Simulation summary

Q: What does DFT-HSE06 give for Mg<sub>4</sub>PdAg<sub>2</sub> (R-3m)?
A: The computed band gap is 0.0 eV.

Q: What does optPBE-vdW give for C<sub>22</sub>F<sub>14</sub> (C2/m) (at 8 GPa)?
A: The volume is 10 Å³/atom.
Experimentally, C22F14 (C2/m) at ambient pressure has a volume of 12.50 Å³/atom (diffraction).

Task: estimate the DFT-r2SCAN result for Zr<sub>3</sub>Cu (Pm-3m).
Answer: lattice constant a 4.302 Å, density 7.033 g/cm³ and mean distance to the nearest neighbour 3.042 Å

Task: estimate the SOGGA result for GeSiC (Ima2) (at 6 GPa).
Answer: volume 13 Å³/atom

Task: estimate the DFT-HSE06 result for K<sub>2</sub>TaNbO<sub>6</sub> (Imm2).
Answer: lattice constant a 5.672 Å, lattice constant b 7.937 Å, lattice constant c 5.687 Å, density 5.812 g/cm³ and mean distance to the nearest neighbour 2.085 Å

Q: What does BEEF-vdW give for RhCo<sub>7</sub> (Fm-3m)?
A: The density of states within about 0.2 eV of the Fermi level is 1.223 states/eV per atom, the spin polarisation near the Fermi level is -74.24 % and the largest spin moment on one atom is 1.808 μB.

Q: What does DFT-r2SCAN give for Ga<sub>6</sub>PAs<sub>5</sub> (C2) (+3% uniaxial strain along [100])?
A: The volume is 23 Å³/atom.

Q: What does DFT-HSE06 give for MnPtCoAl (F-43m)?
A: The net magnetic moment is 1.3 μB/atom.

Q: What does EAM (force field) give for Co<sub>4</sub>CuAg (P4/mmm)?
A: The volume is 12 Å³/atom.

Q: What does AM05 give for MgMn<sub>2</sub>Hg<sub>2</sub>Te<sub>5</sub> (Cm) (spins ferromagnetic)?
A: The net magnetic moment is 1.0 μB/atom.

Task: estimate the DFT-r2SCAN result for IrRuNi<sub>4</sub>Al<sub>6</sub> (I4mm).
Answer: bulk modulus 194 GPa

Task: estimate the r2SCAN0 result for ilmenite-type ZnSnO<sub>3</sub> (-3% uniaxial strain along [0001], other dimensions held).
Answer: computed band gap 4.6 eV
Measurements on unstrained ZnSnO3 (R-3) find a band gap of 3.7 eV (powder, optical absorption).